monoclinic CdGe$_2$I$_6$ in Pm
functional: r²SCAN+D4
net magnetic moment: 0.0 μB/atom

BePdF6 in P4/n
functional: r²SCAN+rVV10
calculated band gap: 0.9 eV

rhombohedral Y$_3$UO$_6$ in R$\bar{3}$
functional: r²SCAN+U
density: 6.35 g/cm³
energy above competing phases: 135 meV/atom
states at Fermi level: 0.06 per eV per atom

trigonal La$_2$GeI$_2$ in P$\bar{3}$m1
functional: DFT-HSE06
calculated least direct gap: 0.74 eV

cubic Ce$_3$In in Pm$\bar{3}$m
functional: DFT-PBE
formation energy: -0.2 eV/atom

PdAuSn8 in C222
functional: DFT-r2SCAN
volume: 25 Å³/atom

tetragonal K$_2$TlVS$_4$ in I$\bar{4}$2m
functional: DD-r²SCANH with spin-orbit coupling
excess of the least direct gap over the band gap by DD-r2SCANH: 0.08 eV

orthorhombic Li$_7$Pt$_2$Ga in Imma
functional: DFT-PBE
net magnetic moment: 0.0 μB/atom

orthorhombic PH$_2$Cl in P2$_1$2$_1$2$_1$
functional: r²SCAN+D4
density: 1.67 g/cm³

monoclinic Fe$_2$F$_5$ in C2
functional: r²SCAN+U
calculated band gap: 0.9 eV

cubic VOsIrZn in F$\bar{4}$3m
functional: DFT-PBE
shear modulus: 114 GPa
Young's modulus: 298 GPa

orthorhombic CaLaNS in Pnma
functional: r²SCAN+rVV10
volume: 21 Å³/atom

orthorhombic chromium(II) orthosilicate (Cr$_2$SiO$_4$) in Fddd
functional: DFT-r2SCAN
volume: 11 Å³/atom
experiment: volume = 10.89 Å³/atom (diffraction)

orthorhombic Sc$_2$MgZnSi$_2$ in Immm
functional: DFT-r2SCAN
density: 3.64 g/cm³
energy above competing phases: 66 meV/atom
cohesive energy: 3.99 eV/atom
states at Fermi level: 0.30 per eV per atom

cubic LiVF$_6$ in Fm$\bar{3}$m
functional: DFT-PBE
density: 2.48 g/cm³
energy above competing phases: -56 meV/atom
cohesive energy: 4.58 eV/atom

orthorhombic AcPtGe$_2$ in Cmcm
functional: DFT-r2SCAN
volume: 22 Å³/atom